| Formula | Symmetry | System | Method | Remark | Maximum zone-center phonon frequency (no LO-TO splitting) [cm^-1] | measured |
|---|---|---|---|---|---|---|
| Ba₆ZrSe₅S₃ | Fmm2 | - | PBEsol | without LO-TO splitting | 257 | - |
| In6PSb5 | Pmm2 | - | r²SCAN | without LO-TO splitting | 295 | - |
| AgCdSeF | P4/nmm | - | N12 | without LO-TO splitting | 294 | - |
| Ti₃Ir₂Pt | P4/mmm | +2.4% biaxial strain in the (001) plane | HSE06 | without LO-TO splitting | 316 | - |
| InAlPSb | P2221 | on the lattice of InAlAsSb | MACE-MPA-0 (machine-learned potential) | without LO-TO splitting | 323 | - |
| delafossite PdCoO2 | R-3m | - | PET-OMat-S (machine-learned potential) | without LO-TO splitting | 681 | highest zone-centre phonon = 730 cm⁻¹ (delafossite, single crystal) |
| Ba₂OsBiO₆ | R-3 | at 1.5 GPa | HISS | not the ground state; without LO-TO splitting | 802 | - |
| Cs₂Sb₂OTe₃ | P1 | - | PBEsol | without LO-TO splitting | 524 | - |
| BaSrAuSb | F-43m | - | LDA | without LO-TO splitting | 117 | - |
| Zr₅Zn | P-62m | +1.5% shear strain between [1-100] and [11-20] | MACE-MPA-0 (machine-learned potential) | without LO-TO splitting | 153 | - |
| AlP | P42/mnm | +3% biaxial strain in the (100) plane, other dimensions held | SG4 | without LO-TO splitting | 424 | - |
| Y₅ScN₆ | C2/m | - | PBEsol | without LO-TO splitting | 574 | - |
| InGa₂AlSb₄ | I-4 | +1% uniaxial strain along [110] | PET-MAD-S 1.6 (machine-learned potential) | without LO-TO splitting | 296 | - |
| BaNiSn₃ | I4mm | +2% biaxial strain in the (001) plane | HSE06 | without LO-TO splitting | 183 | - |
| TiTaNbIr | F-43m | -1% biaxial strain in the (001) plane | PET-MAD-S 1.6 (machine-learned potential) | without LO-TO splitting | 240 | - |
| rutile molybdenum dioxide | P4₂/mnm | - | r²SCAN | without LO-TO splitting | 604 | MoO2 (monoclinic, P21/c): highest zone-centre phonon = 740 cm⁻¹ (film, Raman spectroscopy) |